{"formula": "Ba2Pt4ZnSn3", "sg": "P-4m2", "xc": "r2SCAN meta-GGA", "shortest Pt–Sn distance [Å]": 2.68, "shortest Pt–Zn distance [Å]": 2.68, "shortest Ba–Zn distance [Å]": 3.53}
{"formula": "bartelkeite (PbFeGe3O7(OH)2·H2O)", "xc": "r2SCAN+U", "zz component of the Pb electric-field-gradient tensor in its principal axis system [×10²¹ V/m²]": 9.24, "Pb-site field-gradient asymmetry parameter": 0.27, "zz component of the Fe electric-field-gradient tensor in its principal axis system [×10²¹ V/m²]": 13.8, "Fe-site field-gradient asymmetry parameter": 0.39}
{"formula": "PbCa2GeCl8", "sg": "P2/m, monoclinic", "xc": "r2SCAN+rVV10", "hole effective mass at 18° from the normal to the ab plane [m_0]": 0.84, "hole band mass in a direction inclined at 18° to [100] [m_0]": 2.6, "hole mass along the b-axis [m_0]": 37}
{"formula": "ZnSrOSe", "sg": "P63mc, hexagonal", "xc": "HSE06 hybrid DFT", "calculated E_gap [eV]": 3.19}
{"formula": "MgY", "sg": "P4/nmm, tetragonal", "experimental value": "MgY (Pm-3m): formation enthalpy = -25.2 kJ/mol (powder)", "xc": "r2SCAN meta-GGA", "formation energy from the elements [eV/atom]": -0.04}
{"formula": "LaSrBa2Se4", "sg": "P2/m, monoclinic", "xc": "r2SCAN+rVV10", "dip position in the reflection spectrum [nm]": 720, "dip reflectivity R_dip [%]": 5}
{"formula": "PtPdSrBa", "sg": "Amm2, orthorhombic", "xc": "r2SCAN meta-GGA", "number of electrons in occupied 5p states per Ba atom": 6.0, "occupied Ba 5p band centre relative to EF [eV]": -13.33, "number of electrons in occupied 4d states per Pd atom": 9.7, "occupied Pd 4d band centre relative to EF [eV]": -2.29, "number of electrons in occupied 5d states per Pt atom": 9.5, "occupied Pt 5d band centre relative to EF [eV]": -2.28}
{"formula": "Ti3Cu3Ga2", "sg": "Pmmm", "xc": "r2SCAN meta-GGA", "CIELAB lightness L*": 76, "a*": 0.00, "b* (CIELAB color)": 6, "CIELAB chroma": 6}
{"formula": "Li5SbO5", "sg": "C2/m, monoclinic", "xc": "r2SCAN with spin–orbit coupling", "spin-orbit-induced spin splitting in the valence band [meV]": 0.00, "valence-band spin-splitting coefficient α [eV Å]": 0.00, "conduction band spin-splitting energy [meV]": 0.00, "linear spin-splitting coefficient of the conduction band [eV Å]": 0.00}
{"formula": "BaBiInBr6", "sg": "P-31c", "xc": "r2SCAN+rVV10", "mean Bader basin volume V_Bader of Ba [Å^3]": 29.1, "mean Bader basin volume V_Bader of Bi [Å^3]": 22.0, "mean Bader basin volume V_Bader of In [Å^3]": 31.6, "mean Bader basin volume V_Bader of Br [Å^3]": 43.2}
{"formula": "Gd2Au", "sg": "Pnma", "xc": "r2SCAN meta-GGA", "largest spin magnetic moment in an atom-centered sphere [μ_B]": 7.21, "stabilization energy of the best altermagnetic state over the best competing magnetic state [meV per magnetic atom]": -13}
{"formula": "MnHgSe2", "sg": "P3m1, trigonal", "xc": "r2SCAN+rVV10", "shortest Mn–Se distance [Å]": 2.48, "shortest Hg–Se distance [Å]": 3.21}
{"formula": "InTi2Hf3", "sg": "Cmmm, orthorhombic", "xc": "r2SCAN meta-GGA", "remark": "metallic, and in good metals electrons carry most of the heat", "Pugh's ductility index (B/G)": 2.86, "longitudinal wave speed cL [km/s]": 3.91, "shear wave velocity [km/s]": 1.91, "mean sound velocity vm [km/s]": 2.15, "Debye temperature θD [K]": 233, "κ_min [W m-1 K-1]": 0.57}
{"formula": "Co3Li4OF11", "sg": "P1, triclinic", "xc": "r2SCAN+U", "distance to the convex hull [meV/atom]": 78, "theoretical density [g/cm3]": 3.69}
{"formula": "YNi4ZnAl2", "sg": "R-3m", "xc": "r2SCAN meta-GGA", "formation energy from the elements [eV/atom]": -0.46}
{"formula": "Rb5FrF6", "sg": "C2/m, monoclinic", "xc": "r2SCAN meta-GGA", "number of electrons in occupied 4p states per Rb atom": 6.0, "band center ε_4p − E_VBM of occupied Rb states [eV]": -7.63, "number of electrons in occupied 2p states per F atom": 5.8, "band center ε_2p − E_VBM of occupied F states [eV]": -0.48}